Computed values

Ba2Pt3O8 (R-3m) by r²SCAN -> shear modulus 33 GPa, Young's modulus 90 GPa
alpha-quartz SiO2 (P3221) by HSE -> theoretical least direct gap 8.08 eV [expt.: SiO2 (P42/mnm): optical gap 8.75 eV (single crystal, 290 K, optical absorption threshold)]
Pb2Hf5C4 (P-3m1) by r²SCAN -> volume 17.0 Å³ per atom
BeLa2O4 (Pnma) by HSE -> theoretical least direct gap 5.25 eV, theoretical band gap with spin-orbit coupling 5.24 eV, density 5.46 g/cm³, energy above competing phases 18 meV/atom
Nb8Ba5K2O26 (Cm) by r²SCAN -> energy of formation -3.04 eV per atom
TaSrNaKO4F (P2_1/c) by r²SCAN -> energy of formation -2.95 eV per atom
AlIrZr(210) surface (Pnma) by RPBE -> adsorption energy of N by RPBE -0.81 eV
InAcO3 (Imma) by HSE -> theoretical band gap 3.89 eV
Co7Li16Cs16BO32 (P1) by r²SCAN+U (remark: the magnetic order is undecided) -> net moment 0.08 μB per atom
IrNi40CuTe32 (Pm) by r²SCAN -> shear modulus 33 GPa, Young's modulus 82 GPa
MnCaF4 (P2_1/c) by GGA-PBEsol -> shear modulus 30 GPa, Young's modulus 78 GPa
La3BaSbTe3 (P6_3mc) by r²SCAN+rVV10 (remark: the magnetic order is undecided) -> net moment 0.04 μB per atom
Mn7TlO12 (Im-3) by r²SCAN -> volume 10.1 Å³ per atom
Zn3BeAl8O16 (I-42d) by r²SCAN, harmonic -> lowest optical phonon at Γ (negative if imaginary) by r2SCAN 156 cm⁻¹, highest phonon at Γ without the LO shift by r2SCAN 811 cm⁻¹, lowest phonon among the waves that double the cell (negative if imaginary) by r2SCAN 104 cm⁻¹, most imaginary phonon (negative, or 0 if there is none) by r2SCAN 0 cm⁻¹, top of the phonon spectrum by r2SCAN 858 cm⁻¹, mean phonon frequency by r2SCAN 468 cm⁻¹
IrZrAs (P6_3mc) by r²SCAN -> net moment 0.00 μB per atom
SnMg4Ge11Se24 (R3) by r²SCAN+rVV10 -> net moment 0.00 μB per atom